Calculated properties

With r2SCAN meta-GGA, we obtain for the (001) surface of C54 TiSi2 in Fddd (6.4 Å film) a work function of 3.79 eV. When TiSi2 (Fddd) is measured, the work function is 4 eV (approximate mid-value of reported values).

Calculations on a 2D sheet of orthorhombic Ge2SSe in Pmc21 (1 layer) with HSE06@PBE yield an electron affinity of 3.10 eV.

Calculations on a neutral Sn interstitial in Sn2Si4CGe5 in P1 (24-atom cell, from the pure elements) with DFT-LDA (remark: doubtful: it includes the strain energy of another functional's geometry) yield a defect formation energy of 1.86 eV.

Calculations on a (100) slab of rutile (titanium dioxide) (6.9 Å film) with r2SCAN meta-GGA yield an electron affinity of 5.59 eV. As measured, TiO2 (rutile, P42/mnm) has an electron affinity of 3.9 eV (approximate).

With DFT (PBEsol), we obtain for a (001) slab of rutile-type zirconia in P42/mnm (4.9 Å film) a surface energy of 2.17 J/m². When ZrO2 (amorphous) is measured, the mean surface energy is 0.7 J/m² (surface enthalpy, derived from experimental data).

Calculations on CdHgSe2 in P-4m2 with WC yield a bulk modulus of 54 GPa.

Calculations on a (010) slab of orthorhombic H4MnNa in Cmmm (13.5 Å film) with DFT (PBE) (remark: doubtful: it includes the strain energy of another functional's geometry) yield a surface energy of 0.04 J/m².

Calculations on FeB-type titanium monosilicide in Pnma with r2SCAN meta-GGA yield a volume of 14.7 Å³ per atom.

With DFT (PBE), we obtain for the (110) surface of Fe3Co2Ni in P4/mmm (4.1 Å film) (remark: doubtful) a spin polarisation near the Fermi level of -52.70 %.

With DFT (PBE), we obtain for tetragonal Al3CoIrPt in P4mm a density of states within about 0.2 eV of the Fermi level of 0.374 states/eV per atom.

Calculations on hexagonal AsAuCa in P63/mmc with r2SCAN meta-GGA yield a lattice constant a of 4.412 Å and a lattice constant c of 7.985 Å. When AsAuCa (P63/mmc) is measured, a = 4.378, c = 7.939 Å (hexagonal, powder XRD).

Calculations on a neutral S-site vacancy (V_S) (site 4 of 5) in a sheet of Hf3S5Te (27-atom cell) with r2SCAN+rVV10 (remark: doubtful) yield a work function of 4.66 eV.